Computed values

Calculations on BaPbTiSnO6 in F-43m, #216 with LDA yield a theoretical VBM–CBM gap of 3.02 eV. Calculations on Sn3GeSi2N8 in Pm, #6 (+1.5% (100) biaxial strain) with HSE06@PBE yield a theoretical VBM–CBM gap of 2.29 eV. With PBEsol, we obtain for tetragonal Pr2NiO4 in I4/mmm, #139 a theoretical VBM–CBM gap of 0.00 eV. Calculations on Ga5Al3N8 in Cm, #8 (-1.2% (001) biaxial strain) with LDA yield a theoretical VBM–CBM gap of 2.60 eV. With LDA, we obtain for Mg2SnSiO6 in R3 a theoretical VBM–CBM gap of 3.46 eV. With PBE, we obtain for ZnHfO3 in R3c a theoretical VBM–CBM gap of 3.66 eV. When unstrained MgTe (β, wurtzite, P63mc) is measured, the band gap is 3.49 eV (direct). Calculations on wurtzite MgTe in P6_3mc, #186 (+1% (0001) biaxial strain) with GW (G0W0@PBE) yield a theoretical VBM–CBM gap of 3.49 eV. With vdW-DF2, we obtain for HfSeS in P3m1 a theoretical VBM–CBM gap of 1.01 eV. With PBE+D3(BJ), we obtain for Pd3Bi2AlBr2 in I-4m2, #119 (at the lattice parameters of Pd3Bi2AlI2) a theoretical VBM–CBM gap of 0.00 eV. Calculations on InAl3Sb4 in Amm2 (+2% uniaxial strain along [001], other dimensions held) with GLLB-SC yield a theoretical VBM–CBM gap of 1.18 eV. Calculations on Zn2CdHgS4 in P-42m, #111 (at the lattice parameters of Zn2CdHgSe4) with HSE06@PBE yield a theoretical VBM–CBM gap of 1.42 eV. In experiments on Se (P3221), the band gap is 1.8 eV (hexagonal selenium, quoted experimental value). With r2SCAN, we obtain for t-Se a theoretical VBM–CBM gap of 1.11 eV. When ZrO2 (Fm-3m) is measured, the band gap is 5.8 eV (cubic fluorite, indirect). With rSCAN, we obtain for cubic ZrO2 in Fm-3m, #225 a theoretical VBM–CBM gap of 3.90 eV. Calculations on Ga7PAs6 in R3m, #160 (-1.2% (0001) biaxial strain) with PBE+D3(BJ) yield a theoretical VBM–CBM gap of 0.52 eV. Experimentally, C (diamond, Fd-3m) at ambient pressure has a band gap of 5.45 eV. With HSE06, we obtain for diamond (C) (at 1.5 GPa) a theoretical VBM–CBM gap of 5.38 eV. Calculations on a nanosheet of Sn2PtS4Se2 (biaxial strain ε∥ = -1.6%) with HSE06@PBE yield a theoretical VBM–CBM gap of 2.05 eV. With PBEsol, we obtain for Li2VNbO6 in R3, #146 (at the lattice parameters of Li2TaNbO6) a theoretical VBM–CBM gap of 2.53 eV. In experiments on ZrGeTe4 (Cmc21), the band gap is 0.5 eV (photoresponse onset). With r2SCAN+rVV10, we obtain for ZrGeTe4 in Cmc2_1, #36 a theoretical VBM–CBM gap of 0.46 eV. Calculations on SnSi5C4Ge2 in P3m1, #156 (+2.4% strain applied along the [1-100] axis) with GFN1-xTB (tight binding) yield a theoretical VBM–CBM gap of 0.00 eV. When Si0.5Ge0.5 (alloy, amorphous) is measured, the optical gap is 1.43 eV (film, hydrogenated a-Si,Ge:H, about 50 at.% Ge, magnetron sputtered, Tauc plot). With HSE06, we obtain for SiGe in Pmma (-1% biaxial strain in the (010) plane) (remark: doubtful: the step to a band edge, which was taken from another method's bands, may not hold here) a theoretical VBM–CBM gap of 0.91 eV. In experiments on YNbO4 (C2/c), the optical gap is 4.4 eV (at an unstated temperature, from Tauc plots of transmittance, on a single crystal). Calculations on YNbO4 in I-4m2 (at 4 GPa) with PBEsol yield a theoretical VBM–CBM gap of 1.94 eV. In experiments on unstrained HfSiO4 (amorphous), the band gap is 6.0 eV. Calculations on HfSiO4 in Cmmm (-0.75% uniaxial strain along [001]) with HSE06@PBE yield a theoretical VBM–CBM gap of 3.68 eV. With r2SCAN+rVV10, we obtain for BaPbO2 in R-3m, #166 a theoretical VBM–CBM gap of 0.00 eV. Experiment gives GaP (wurtzite, P63mc) a band gap of 2.13 eV (nanostructure, 4 K). With GW (G0W0@PBE), we obtain for wurtzite GaP in P6_3mc, #186 (+1.5% strain applied along the [1-100] axis) a theoretical VBM–CBM gap of 1.95 eV.